Computed values

Formula & Space group & System & Method & Calculated direct band gap [eV] & lab value \\
\hline
Mg3S2Te & P3m1 & - & rSCAN & 1.929 & - \\
MgZnO$_2$ & P4/mmm, No. 123 & - & GLLB-SC & 4.729 & MgZnO2 (alloy, P63mc): band gap = 4.5 eV (film) \\
SnSi$_7$ & Amm2, No. 38 & - & PBEsol0 & 1.597 & - \\
monoclinic ordered MoS₀.₂₅Se₀.₂₅Te₁.₅ & #6 & -1.5% uniaxial strain parallel to [010] & HSE06@PBE & 1.243 & - \\
Bi$_3$Sb$_3$SeS$_2$Te$_6$ & - & two-dimensional (2D) nanosheet, in-plane strain: -1.6%, biaxial & PBEsol & 1.006 & - \\
Ag$_2$PbAsI & P3m1, No. 156 & - & HSE06 & 1.032 & - \\
GeSi$_3$ & P3m1, No. 156 & under 2 GPa pressure & B3LYP & 2.061 & - \\
Ca$_2$MgCdN$_2$I$_2$ & Cmm2, No. 35 & - & PBEsol+D3 & 0.627 & - \\